First-principles data

r2SCAN0 run on Heusler Ni₂ZrAl finished: E_f = -0.58 eV/atom
r2SCAN0 run on willemite-type Zn₂GeO₄ finished: E_f = -1.82 eV/atom
BEEF-vdW run on SrHfO₃ (space group Pnma) finished: E_f = -3.40 eV/atom [experiment: formation enthalpy -1784 kJ/mol (298 K, Kubaschewski's thermochemical tables)]
AM05 run on Ba₃ThSe₇ (space group Imm2) finished: E_f = -1.65 eV/atom
BLYP run on IrSn2 (space group Fm-3m) finished: E_f = -0.17 eV/atom
PBE run on Lu5Sn3 (space group P63/mcm) finished: E_f = -0.65 eV/atom
vdW-DF2 run on KDP-type NH₆AsO₄ finished: E_f = -0.79 eV/atom [experiment: formation enthalpy -251.47 kcal/mol, or -0.90873 eV/atom (298 K)]
r2SCAN run on PbFeO(BO3) (space group Pnma) finished: E_f = -1.92 eV/atom
r2SCAN-L run on CsCuS₆ (space group P1̄) finished: E_f = -0.39 eV/atom
BEEF-vdW run on chalcopyrite MgSiP₂ (space group I4̄2d) finished: E_f = -0.46 eV/atom
BLYP run on LaCuOTe (space group P4/nmm) finished: E_f = -1.94 eV/atom
vdW-DF2 run on TmPO4 (space group I41/amd) finished: E_f = -3.20 eV/atom [experiment: formation enthalpy -1965 kJ/mol (powder, 298.15 K, oxide-melt solution calorimetry)]